Simulation summary

[BEEF-vdW] Ir2GaAl [P4/mmm] (remark: without LO-TO splitting): maximum zone-center phonon frequency (no LO-TO splitting) = 357 cm-1
[PBEsol] monoclinic Pb5 S2 Sn1 Te4 [Cm, #8] (remark: without LO-TO splitting): maximum zone-center phonon frequency (no LO-TO splitting) = 170 cm-1
[PBEsol] tetragonal Cu2 Rh1 Ti1 [P4/nmm, #129] (remark: without LO-TO splitting): maximum zone-center phonon frequency (no LO-TO splitting) = 287 cm-1
[PBEsol] rhombohedral ordered Cd0.5Zn0.5Se0.5Te0.5 [R3m, #160] (remark: without LO-TO splitting): maximum zone-center phonon frequency (no LO-TO splitting) = 207 cm-1
[HSE06] trigonal Cs1 K1 Na1 Sb1 [P-3m1, #164] (remark: without LO-TO splitting): maximum zone-center phonon frequency (no LO-TO splitting) = 143 cm-1
[PBEsol] orthorhombic Mn1 Ni1 O2 [Cmmm, #65], under 8 GPa pressure (remark: without LO-TO splitting): maximum zone-center phonon frequency (no LO-TO splitting) = 478 cm-1
[HSE06] orthorhombic Cl3 F1 Nb1 Rb2 [Immm, #71] (remark: without LO-TO splitting): maximum zone-center phonon frequency (no LO-TO splitting) = 385 cm-1
[r²SCAN] Lu2Si2O7 [C2/m], +3% biaxial strain in the (100) plane (remark: without LO-TO splitting): maximum zone-center phonon frequency (no LO-TO splitting) = 1108 cm-1
[PBEsol] tetragonal ordered Rb0.5K0.5CaSb [P4mm, #99] (remark: without LO-TO splitting): maximum zone-center phonon frequency (no LO-TO splitting) = 199 cm-1
[PET-MAD-S 1.6 (machine-learned potential)] tetragonal ordered In0.5Al0.25Ga0.25Te [I-42m, #121] (remark: without LO-TO splitting): maximum zone-center phonon frequency (no LO-TO splitting) = 323 cm-1
[PBEsol] tetragonal Be2 Se2 Te1 Zn1 [I-4m2, #119] (remark: without LO-TO splitting): maximum zone-center phonon frequency (no LO-TO splitting) = 543 cm-1
[MACE-MPA-0 (machine-learned potential)] MoNi3 [R-3m] (remark: without LO-TO splitting): maximum zone-center phonon frequency (no LO-TO splitting) = 219 cm-1
[MACE-MPA-0+D3(BJ) (machine-learned potential)] triclinic Cl2 Ga1 I1 [P-1, #2], under 0.5 GPa pressure (remark: without LO-TO splitting): maximum zone-center phonon frequency (no LO-TO splitting) = 392 cm-1
[Stillinger-Weber (force field)] Zn7S3Te4 [Imm2], +4.5% shear strain between [001] and [100] (remark: without LO-TO splitting): maximum zone-center phonon frequency (no LO-TO splitting) = 458 cm-1
[LDA] trigonal Pb2 Se2 Te1 Zn1 [P-3m1, #164] (remark: without LO-TO splitting): maximum zone-center phonon frequency (no LO-TO splitting) = 155 cm-1
[r²SCAN] orthorhombic In1 O4 V1 [Pnc2, #30] (remark: without LO-TO splitting): maximum zone-center phonon frequency (no LO-TO splitting) = 884 cm-1 [lab value: In1 O4 V1 (Cmcm): highest zone-centre phonon = 918 cm⁻¹ (Raman)]
[HISS+SOC] orthorhombic Bi1 Hf2 Na1 O6 [Imm2, #44], -1% axial strain in the [001] direction (remark: without LO-TO splitting): maximum zone-center phonon frequency (no LO-TO splitting) = 830 cm-1
[r²SCAN] ZnSn4SeTe4 [I4mm] (remark: without LO-TO splitting): maximum zone-center phonon frequency (no LO-TO splitting) = 151 cm-1
[r²SCAN] monoclinic Br4 Cl2 Rb2 Zr1 [C2/m, #12], cell parameters taken from Rb2TiCl2Br4 (remark: without LO-TO splitting): maximum zone-center phonon frequency (no LO-TO splitting) = 312 cm-1
[PBEsol] fergusonite LaNbO4, biaxially strained by +1% in the (010) plane (remark: without LO-TO splitting): maximum zone-center phonon frequency (no LO-TO splitting) = 778 cm-1 [lab value: unstrained LaNbO4 (monoclinic fergusonite, C2/c): highest zone-centre phonon = 803.4 cm⁻¹ (powder, 300 K, Raman spectroscopy)]
[HSE06] A15 V3Si [Pm-3n, #223], +1.6% axial strain in the [111] direction (remark: without LO-TO splitting): maximum zone-center phonon frequency (no LO-TO splitting) = 355 cm-1
[SevenNet-l3i5 (machine-learned potential)] Ti2Ru3Al [P4/mmm] (remark: without LO-TO splitting): maximum zone-center phonon frequency (no LO-TO splitting) = 399 cm-1
[PBEsol] orthorhombic ordered Hg0.25Zn0.75Se0.75Te0.25 [Pmm2, #25] (remark: without LO-TO splitting): maximum zone-center phonon frequency (no LO-TO splitting) = 216 cm-1
[PET-OMAD-S (machine-learned potential)] tetragonal B2 C2 Mg1 [I4/mcm, #140] (remark: without LO-TO splitting): maximum zone-center phonon frequency (no LO-TO splitting) = 1423 cm-1